Calculated properties

When orthorhombic Zn (#69) is calculated with PBEsol, the volume per atom is 14.6 Å^3/atom. Experiment gives Zn (P63/mmc) a volume of 15.21 Å³/atom (diffraction).
We ran PBE on tetragonal Ir₂GeSi₂ (#139) and found that its DOS near E_F (about ±0.2 eV) is 0.367 states/eV per atom.
When double perovskite Sr₂CuTeO₆ ((001)-plane biaxial strain: +2.4%) is calculated with PBE+D3, the net magnetization is 0.10 μB per atom.
When tetragonal ordered SnS₀.₅Te₀.₅ (#123) (under 0.5 GPa pressure) is calculated with PBE, the relative change in volume ΔV/V_0 is -1.067 %.
We ran PBEsol on tetragonal KLaSn₂O₆ (#123) and found that its cell length a is 4.040 Å, its c lattice constant is 8.157 Å, its density ρ is 6.378 g/cm³, its average distance from each atom to its closest neighbor is 2.180 Å, its minimum first-shell distance around Sn is 2.006 Å and its longest Sn bond length in the first coordination shell is 2.072 Å.
When colquiriite-type LiCaCrF₆ (ferromagnetic) is calculated with r²SCAN, the net magnetization is 0.33 μB per atom.
We ran r²SCAN on AgFeHf2F11 (C2/m) and found that its theoretical band gap on the k-point mesh, which may exceed the true gap (0 if below 0.1 eV) is 1.10 eV.
When hexagonal ZrTe (#187) ((0001)-plane biaxial strain: -0.75%) is calculated with PBE (remark: doubtful), the DOS near E_F (about ±0.2 eV) is 0.149 states/eV per atom.
When trigonal Ga₃PAs₂ (#156) (lattice parameters set to In₃PAs₂ values) is calculated with PBEsol, the K_0 is 21 GPa.
We ran PBE on a two-dimensional (2D) nanosheet of P and found that its cell length a is 3.299 Å, its unit cell dimension b is 4.623 Å, its average distance from each atom to its closest neighbor is 2.221 Å, its thickness d from the bottommost to the topmost atom is 2.103 Å, its minimum first-shell distance around P is 2.221 Å and its longest P bond length in the first coordination shell is 2.258 Å.
When rhombohedral RhPt (#166) is calculated with SCAN, the volume per atom is 14.2 Å^3/atom.
We ran rev-vdW-DF2 on hexagonal WCrSe₄ (#187) (sheared by +3% between the [11̄00] and [0001] axes) and found that its theoretical E_g is 0.32 eV.